Calculated properties

[MVS] CaSe (calcium monoselenide) (space group #166) (remark: doubtful): m_h* (harmonic average over directions) = 1.385 mₑ
[HISS] ZnSc₂GdN (space group #123): second-order elastic constant C13 = 40.57 GPa, second-order elastic constant C33 = 224.8 GPa, second-order elastic constant C44 = 75.74 GPa, maximum local spin moment = 7.013 μB, ν (Hill average) = 0.206, speed of sound (longitudinal, polycrystalline) = 5.964 km s⁻¹
[rVV10] CH3N3O2S (space group P-1), +1% uniaxial strain along [001]: cell volume per atom = 11.2 Å^3/atom [observed: unstrained CH3N3O2S (P-1): volume = 11.45 Å³/atom (120 K, diffraction)]
[optB88-vdW] GeTiO3 (space group P4mm): calculated E_gap = 1.81 eV
[DFT-r2SCAN] TaNi₂YO₆ (space group #146), same cell size and shape as ScNi₂TaO₆: second-order elastic constant C33 = 253.3 GPa, second-order elastic constant C44 = 83.32 GPa, maximum local spin moment = 1.596 μB, ν (Hill average) = 0.353, speed of sound (longitudinal, polycrystalline) = 6.335 km s⁻¹, speed of sound (shear waves, polycrystal) = 3.017 km s⁻¹
[GFN1-xTB (tight binding)] Ge₃Si₄C₃ (space group #8), +1.5% (100) biaxial strain, out-of-plane dimension fixed: strain energy per atom = 5.616 meV atom⁻¹, half-trace of the in-plane stress tensor (compression negative) = 3.815 GPa
[PET-OMAD-S (machine-learned potential)] Pb2SnCdTe4 (space group R3m), R3m order with 30% unlike pairs: speed of sound (shear waves, polycrystal) = 1.473 km s⁻¹, Debye temperature from elastic constants = 156.3 K
[DFT-PBEsol] AgAlSe2 (space group R3m): N(E) within ~0.2 eV of E_F = 0.143 states/eV per atom